DFT results

With DFT (LDA), we obtain for RbNa₂As in Fm-3m, no. 225 a computed Eg (direct) of 0.304 eV.
With SevenNet-l3i5 (machine-learned potential), we obtain for LaCu2Zn3 in P6/mmm a volume of 17.3 A^3/atom.
With DFT (r2SCAN), we obtain for Co₃Nb₂O₈ in P-1, no. 2 a lowest Γ-point phonon frequency excluding acoustic modes (imaginary reported as negative) of 128.8 1/cm.
With vdW-DF3-opt1, we obtain for LaPtCu4 in F-43m a mean density of states in a window of roughly ±0.2 eV centred on EF of 0.534 states/eV per atom.
Calculations on orthorhombic SiS₂ with r2SCAN+rVV10 yield a volume of 24.3 A^3/atom. Experiment gives SiS2 (Ibam) a volume of 24.65 Å³/atom (diffraction).
With TPSSh, we obtain for AgNCO in Cmcm, no. 63 a computed bandgap energy of 2.78 eV. In experiments on it, the optical gap is 4.0 eV (optical).
Calculations on Ca₂Ag₂Al in Immm, no. 71 with DFT (PBEsol) (remark: without LO-TO splitting) yield a highest Γ-point phonon frequency of 266 1/cm.
Calculations on B11 TiAg in P4/nmm (+1.6% uniaxial strain along [110]) with DFT (r2SCAN) (remark: without LO-TO splitting) yield a highest Γ-point phonon frequency of 300 1/cm.
With MACE-MPA-0 (machine-learned potential), we obtain for SrScAu₂Ga₂ in P-3m1, no. 164 (remark: without LO-TO splitting) a highest Γ-point phonon frequency of 182 1/cm.
With DFT (r2SCAN), we obtain for ε-Cu3Sn in Pmmn (-2.4% biaxial strain in the (010) plane) a computed bandgap energy of 0.00 eV. When unstrained Cu3Sn (Cmcm) is measured, the band gap is 0 eV (metallic, no gap).
With DFT (r2SCAN), we obtain for In3AsO4 in P63 a computed bandgap energy of 1.23 eV.
Calculations on Ag₂CdHfS₂Te₂ in Fmm2, no. 42 with PET-OMat-S (machine-learned potential) yield a lowest Γ-point phonon frequency excluding acoustic modes (imaginary reported as negative) of 28.39 1/cm.